DFT results

IrPdNi2Si4 (Pm) was studied in DFT-LDA, where its formation energy equals -0.64 eV/atom.
wüstite (iron(II) oxide) ((111)-plane biaxial strain: +2.4%) was studied in DFT (PBEsol), where its lattice constant a equals 4.263 Å, its density equals 6.171 g/cm³, its mean distance to the nearest neighbour equals 2.132 Å, its shortest distance from Fe to its first shell of neighbours equals 2.132 Å, its longest distance from Fe to its first shell of neighbours equals 2.132 Å and its strain normal to the (111) plane equals -3.320 %. Experimentally, unstrained FeO (Fm-3m) has a density of 5870 kg/m³. Experimentally, unstrained FeO (wüstite, Fm-3m) has a = 4.307 Å (actual composition about Fe0.95O).
GaAlP2 (R3m) (under +2.4% shear between [0001] and [1-100]) was studied in GLLB-SC, where its hole mass (harmonic mean over directions) equals 0.335 m_e.
Hg2Zn2S3Se (P3m1) was studied in DFT-LDA, where its calculated smallest direct gap equals 0.175 eV.
Within MS2, MnTe (manganese telluride) (R-3m) is found to have a volume of 23.5 Å³/atom. Measurements on MnTe (P63/mmc) find a volume of 25.25 Å³/atom (diffraction).
TlBiS2 (thallium bismuth sulfide) (R-3m) (1.5 GPa) was studied in HSE06@PBE, where its calculated smallest direct gap equals 0.743 eV. Experiment gives TlBiS2 (R-3m) at ambient pressure a band gap of 0.4 eV.
PbGe3 (P-4m2) was studied in LAK, where its density of states within about 0.2 eV of the Fermi level equals 0.093 states/eV per atom.
Within HSE06 hybrid DFT, 33R-silicon carbide (R3m) (uniaxially strained by -0.8% along [0001]) is found to have a calculated band gap of 2.85 eV. Measurements on unstrained SiC (33R, R3m) find a band gap of 3.0 eV (4.2 K).
Within DFT (PBE), rutile-type tungsten dioxide is found to have a density of states within about 0.2 eV of the Fermi level of 0.309 states/eV per atom, a shear modulus (Hill average) of 152.5 GPa, a Young's modulus (Hill average) of 389.0 GPa, an elastic constant C11 of 429.8 GPa, an elastic constant C12 of 313.9 GPa and an elastic constant C13 of 155.0 GPa.
Within DFT-LDA, LuBiAl2O6 (P4/mmm) is found to have a bulk modulus of 225 GPa.
Ta2RuFe (P4/mmm) was studied in MACE-MPA-0 (machine-learned potential), where its volume equals 15.1 Å³/atom.
Ba3Mn2O6 (R-3c) was studied in r2SCAN meta-GGA, where its net magnetic moment equals 0.18 μB/atom.
ZnCuO2 (P4/mmm) (same cell size and shape as ZnCdO2) was studied in PW91, where its density of states at the Fermi level equals 0.455 states/eV per atom, its mean Fermi velocity equals 3.979 10⁵ m/s and its largest spin moment on one atom equals 0.000 μB.
Within MACE-MPA-0 (machine-learned potential), zinc-blende gallium arsenide ((110)-plane biaxial strain: -2%) (remark: without LO-TO splitting) is found to have a highest zone-center phonon frequency of 258 cm-1. Experiment gives unstrained GaAs (F-43m) a highest zone-centre phonon of 269 cm⁻¹ (far-infrared ellipsometry).
cubic perovskite lead metastannate was studied in CHGNet 0.3.0 (machine-learned potential), where its shear modulus (Hill average) equals 55.52 GPa, its Young's modulus (Hill average) equals 146.7 GPa, its elastic constant C11 equals 229.4 GPa, its elastic constant C12 equals 90.06 GPa, its elastic constant C44 equals 47.66 GPa and its Poisson's ratio (Hill average) equals 0.321.
Pb2FeNbO6 (P4/mmm) (uniaxially strained by -2% along [001]) was studied in DFT (PBE) (remark: not the ground state), where its density of states within about 0.2 eV of the Fermi level equals 0.300 states/eV per atom, its spin polarisation near the Fermi level equals -41.71 %, its largest spin moment on one atom equals 3.365 μB, its energy relative to the unstrained cell equals 2.061 meV/atom and its uniaxial stress, positive in tension equals -2.325 GPa. Experimentally, unstrained PbFe0.5Nb0.5O3 (alloy, rhombohedral perovskite, R3) has an ordered moment of 2.55 μB (polycrystal, for Fe, 4.2 K, neutron diffraction).